When Tm4GaS3 (I4/mmm) is calculated with r2SCAN+rVV10, the volume is 20.8 Å³ per atom.

When Ag2BeSnSe4 (I-4) is calculated with r2SCAN, harmonic, the lowest zone-center optical phonon frequency from r2SCAN (imaginary modes shown as negative) is 28 cm^-1, the highest optical phonon frequency at the Gamma point calculated with r2SCAN without LO/TO splitting is 456 cm^-1, the DFT (r2SCAN) frequency of the lowest-lying period-doubling lattice mode (imaginary taken as negative) is 28 cm^-1, the r2SCAN most negative phonon frequency (0 if no imaginary modes) is 0 cm^-1, the highest r2SCAN phonon frequency is 477 cm^-1 and the average phonon frequency (r2SCAN) is 163 cm^-1.

We ran r²SCAN on ordered ZnTe0.5S0.5 (I-42d) and found that its volume is 23.7 Å³ per atom.

When Sr8Ga16S31 (P1) is calculated with r²SCAN, the bulk modulus K is 42 GPa.

When tetragonal double perovskite Sr2CdWO6 is calculated with r²SCAN, the volume is 13.6 Å³ per atom.

We ran HSE on ordered InSb0.5As0.5 (P-4m2) and found that its calculated band gap Eg is 0.14 eV. Measurements on InSb0.5As0.5 (alloy, zinc blende, F-43m) find a band gap of 0.11 eV (film, 5 K, magneto-infrared transmission).

When CdSc2S4 (Fd-3m) is calculated with the study of doping limits (r2SCAN, against HSE06's band edges), the E_CBM − E_pin for n-type doping is -0.62 eV and the p-type Fermi-level pinning energy above the valence-band maximum is 0.24 eV.

We ran r2SCAN+rVV10 on the (20-21) face of Sc3S2 (P63mc) and found that its surface formation energy is 1.14 J m⁻².

We ran r²SCAN on LuCoAl (Amm2) and found that its minimum site-exchange energy of two unlike atoms is -0.06 eV.

When Sr2IrZn (R3m) is calculated with r2SCAN+rVV10, the bulk modulus K is 28 GPa.

When Cu2CdSiSeS3 (Pmn21) is calculated with HSE, the calculated direct band gap is 2.08 eV and the calculated Eg (with SOC) is 2.08 eV.

When BeSiAsP (Cc) is calculated with r²SCAN, the volume is 17.8 Å³ per atom.